Ba2AsCl [R-3m] by PET-OMAD-S (machine-learned potential) → Hill-averaged shear modulus G_H 15.66 GPa, VRH Young's modulus 39.27 GPa, C11 51.60 GPa, C12 18.17 GPa, C13 17.28 GPa, C33 34.71 GPa
TiFeNiAl [F-43m] by EAM (force field) → Hill-averaged shear modulus G_H 32.68 GPa, VRH Young's modulus 89.42 GPa, C11 125.7 GPa, C12 106.5 GPa, C44 69.41 GPa, ν_H 0.368
AgPtCu₄ [F-43m] by PET-OMAD-S (machine-learned potential) → Hill-averaged shear modulus G_H 57.19 GPa, VRH Young's modulus 154.2 GPa, C11 225.0 GPa, C12 140.7 GPa, C44 70.17 GPa, ν_H 0.348
Sr2Au [Pnnm] by PET-MAD-S 1.6 (machine-learned potential) → Hill-averaged shear modulus G_H 8.70 GPa, VRH Young's modulus 23.02 GPa, ν_H 0.323, polycrystalline longitudinal sound velocity 2.585 km s⁻¹, aggregate shear-wave velocity V_S 1.321 km s⁻¹, elastic-constant Debye temperature T_D 127.5 K
In₅N₂PSb₂ [Imm2] by MACE-MPA-0 (machine-learned potential) → Hill-averaged shear modulus G_H 20.13 GPa, VRH Young's modulus 54.07 GPa, highest Gamma-point phonon wavenumber of the calculated cell 436.8 cm-1, ν_H 0.343, empirically estimated Vickers hardness 3.040 GPa, polycrystalline longitudinal sound velocity 3.759 km s⁻¹
InSbTeO₆ [P312] by MACE-MPA-0 (machine-learned potential) → Hill-averaged shear modulus G_H 29.98 GPa, VRH Young's modulus 78.61 GPa, C11 185.4 GPa, C12 91.64 GPa, C13 40.46 GPa, C33 54.71 GPa
HgInAlTe₄ [I-4] by PET-MAD-S 1.6 (machine-learned potential) → Hill-averaged shear modulus G_H 14.73 GPa, VRH Young's modulus 37.35 GPa, C11 39.19 GPa, C12 15.99 GPa, C13 23.29 GPa, C33 39.37 GPa
ordered Mg₀.₂Hg₀.₂Zn₀.₆S [R3m] by PET-MAD-S 1.6 (machine-learned potential) → Hill-averaged shear modulus G_H 25.05 GPa, VRH Young's modulus 66.73 GPa, C11 103.0 GPa, C12 47.09 GPa, C13 42.88 GPa, C33 125.4 GPa
SnGe₄Pb [P3m1] by PET-OMAD-S (machine-learned potential) → Hill-averaged shear modulus G_H 22.21 GPa, VRH Young's modulus 57.76 GPa, C11 80.31 GPa, C12 33.22 GPa, C13 28.99 GPa, C33 90.65 GPa
Zr₂In [P6₃/mmc] by MACE-MPA-0 (machine-learned potential) → Hill-averaged shear modulus G_H 47.65 GPa, VRH Young's modulus 123.0 GPa, C11 154.9 GPa, C12 77.80 GPa, C13 52.26 GPa, C33 206.2 GPa
ordered Cd₀.₂₅Hg₀.₇₅S₀.₇₅Te₀.₂₅ [Pmn2₁] by PET-OMat-S (machine-learned potential) → Hill-averaged shear modulus G_H 14.65 GPa, VRH Young's modulus 39.62 GPa, highest Gamma-point phonon wavenumber of the calculated cell 255.2 cm-1, ΔE_mix vs. Pmn21 Hg₄S₃Te and Pmn21 Cd₄S₃Te 2.517 meV atom⁻¹, ν_H 0.352, polycrystalline longitudinal sound velocity 3.095 km s⁻¹
NaAlTe₂ [P-4m2] by PET-MAD-S 1.6 (machine-learned potential) → Hill-averaged shear modulus G_H 8.10 GPa, VRH Young's modulus 22.24 GPa, C11 62.09 GPa, C12 7.29 GPa, C13 18.92 GPa, C33 48.57 GPa
Zr₃SnH [Pm-3m] by MACE-MPA-0 (machine-learned potential) (remark: doubtful: the cell is unstable against strain in DFT) → Hill-averaged shear modulus G_H 42.95 GPa, VRH Young's modulus 116.3 GPa, C11 159.3 GPa, C12 120.1 GPa, C44 72.02 GPa, ν_H 0.354
CaSiN₂ [I-42d] by PET-MAD-S 1.6 (machine-learned potential) → Hill-averaged shear modulus G_H 73.11 GPa, VRH Young's modulus 187.3 GPa, C11 338.1 GPa, C12 64.37 GPa, C13 112.8 GPa, C33 135.2 GPa
alpha-SnS [Pnma], at p = 1.5 GPa by r²SCAN → Hill-averaged shear modulus G_H 22.31 GPa, VRH Young's modulus 55.53 GPa, ν_H 0.244, polycrystalline longitudinal sound velocity 3.576 km s⁻¹, aggregate shear-wave velocity V_S 2.080 km s⁻¹; vs observed: SnS (Pnma) at ambient pressure: shear modulus 23.11 GPa (polycrystal, 97% dense, ultrasonic speeds), Young's modulus 39.6 GPa (ultrasonic pulse echo), Poisson's ratio 0.251 (polycrystal, 97% dense, ultrasonic longitudinal and transverse speeds), longitudinal speed of sound 3715 m/s (ultrasonic pulse echo), transverse speed of sound 1701 m/s (ultrasonic pulse echo)
Hf₄NiCu [P4/mmm] by SevenNet-0 (machine-learned potential) → Hill-averaged shear modulus G_H 22.48 GPa, VRH Young's modulus 63.49 GPa, C11 150.4 GPa, C12 106.3 GPa, C13 105.3 GPa, C33 153.1 GPa
Ag₂GaScS₄ [I-4] by DFT-LDA → Hill-averaged shear modulus G_H 13.35 GPa, VRH Young's modulus 37.88 GPa, C11 86.49 GPa, C12 71.19 GPa, C13 72.25 GPa
Sr₂LaTaO₆ [R-3] by MACE-MPA-0 (machine-learned potential) → Hill-averaged shear modulus G_H 51.82 GPa, VRH Young's modulus 135.7 GPa, C11 211.3 GPa, C12 98.99 GPa, C13 67.04 GPa, C33 185.3 GPa
MoGaO4 [Cmmm] by PET-OMat-S (machine-learned potential) (remark: doubtful: it relaxed to a cell whose proportions differ from the given one's by over 8%) → Hill-averaged shear modulus G_H 96.53 GPa, VRH Young's modulus 249.3 GPa, ν_H 0.292, polycrystalline longitudinal sound velocity 7.523 km s⁻¹, aggregate shear-wave velocity V_S 4.080 km s⁻¹, elastic-constant Debye temperature T_D 610.2 K
Ga3AlAs3Sb [R3m] by PET-MAD-S 1.6 (machine-learned potential) → Hill-averaged shear modulus G_H 36.65 GPa, VRH Young's modulus 91.48 GPa, C11 114.6 GPa, C12 36.41 GPa, C13 28.73 GPa, C33 127.1 GPa
CdAlSbS [R3m] by GGA-PBEsol → Hill-averaged shear modulus G_H 23.50 GPa, VRH Young's modulus 61.67 GPa, C11 91.41 GPa, C12 37.17 GPa, C13 33.72 GPa
ordered Bi₂Te₂Se₀.₅S₀.₅ [P2/m] by rVV10 → Hill-averaged shear modulus G_H 19.39 GPa, VRH Young's modulus 48.95 GPa, ν_H 0.262
Cr7Ir [I4/mmm] by PET-OMat-S (machine-learned potential) → Hill-averaged shear modulus G_H 103.0 GPa, VRH Young's modulus 265.1 GPa, C11 332.3 GPa, C12 140.7 GPa, C13 146.5 GPa, C33 337.3 GPa
MgTa₃C [Pm-3m] by PET-MAD-S 1.6 (machine-learned potential) → Hill-averaged shear modulus G_H 76.36 GPa, VRH Young's modulus 202.3 GPa, C11 328.7 GPa, C12 124.5 GPa, C44 62.77 GPa, ν_H 0.325